DFT results

At the AM05 level, Cd₆S₂SeTe₃ [Cm] (biaxial ε_∥ = -2%, (001) plane) shows an electron effective mass of 0.07 m_e.
According to GGA-PBEsol, HgMg3Se2Te2 [R3m] has a V/N of 30.1 Å^3/atom.
At the HSE level, BiO₂ [C2/c] (biaxial ε_∥ = +1.5%, (100) plane) shows a unit-cell parameter a of 12.36 Å, a b-axis lattice constant of 5.196 Å, a c-axis lattice parameter of 5.777 Å, a crystal density of 8.855 g/cm^3, a mean distance to the closest neighbouring atom of 2.102 Å and a shortest center-to-vertex distance in the Bi coordination polyhedron of 2.086 Å. In experiments on BiO2 (C2/c), a = 12.367, b = 5.118, c = 5.567 Å (powder diffraction, on the paper's own axes).
At the r²SCAN level, CoIr₂Pd₂ [I4/mmm] shows a spin polarization ratio near the Fermi energy of 7.26 % and a maximum local spin moment of 2.055 μ_B.
At the rev-vdW-DF2 level, Sn5S3Se6Te [P3m1] (on the lattice of Pt5S3Se6Te) shows a mean distance to the closest neighbouring atom of 2.639 Å and an average nearest-neighbor distance at the 6-coordinate Sn site of 2.652 Å.
At the DFT-LDA level, HfCrAl₆ [P4/mmm] (parallel spin alignment) shows a DOS within ~0.4 eV of E_F of 0.457 states/eV per atom, a spin polarization ratio near the Fermi energy of 15.19 % and a maximum local spin moment of 1.579 μ_B.
At the GGA-PBEsol level, Rh2Al3In3 [Pmc21] (at 2 GPa) shows a calculated energy gap of 0.00 eV.
At the vdW-DF-cx level, Ir₂Si [Fm3̄m] shows a V/N of 14.8 Å^3/atom.
According to mBJ, NaLiTiTeO6 [R3] has a median energy of optical excitations of 8.730 eV.
At the HSE level, KBiF₆ [R3̄] shows a bulk modulus K of 12 GPa.
At the GGA-PBEsol level, HfZrTaNbSn₂ [Ama2] shows a V/N of 20.5 Å^3/atom.
According to r2SCAN+rVV10, CaB₂F₈ [P3̄m1] (biaxial ε_∥ = +0.8%, (0001) plane) has an electron effective mass of 0.81 m_e.
At the MACE-MPA-0 (machine-learned potential) level, ZnSnBi2 [Pmmn] shows a V/N of 28.2 Å^3/atom.
According to GGA-PBEsol, PtLi₈ [I4/mmm] has a DOS within ~0.2 eV of E_F of 0.398 states/eV per atom.
At the GGA-PBEsol level, MgPb₂S₂Se [I4mm] shows an electron effective mass of 0.17 m_e.
According to EAM (force field), Co3Pt2 [P-3m1] has a bulk modulus K of 217 GPa.